Calculated properties

Formula, Space group, Method, ΔEf [eV atom⁻¹], experiment
rhombohedral Sc2O3 (scandium oxide), R-3c, r2SCAN, -3.82, "Sc2O3 (Ia-3): formation enthalpy = -1908 kJ/mol (298 K, Kubaschewski thermochemical tables)"
monoclinic Y3BiS6, P21/m, r2SCAN, -1.89, -
hexagonal Y3RuGa3Ge2, P-62m, r2SCAN, -0.81, -
Cu2HgSnTe2Se2, Fmm2, r2SCAN+rVV10, -0.23, -
orthorhombic Ti2Ta2NbB6, Cmmm, r2SCAN, -0.94, -
rhombohedral SrMgIrZn, R3m, r2SCAN, -0.29, -
orthorhombic ScZr2Ag, Pmma, r2SCAN, -0.09, -
monoclinic Ca2Cu2Sn3, C2/m, r2SCAN, -0.33, -
tetragonal La2MgAl, P4/mmm, r2SCAN, -0.26, -
orthorhombic Ta6Mn5Fe, Immm, r2SCAN, -0.10, -
V2CAs2, R-3m, r2SCAN+rVV10, -0.43, -
Zr21S8, I4/m, r2SCAN, -1.02, -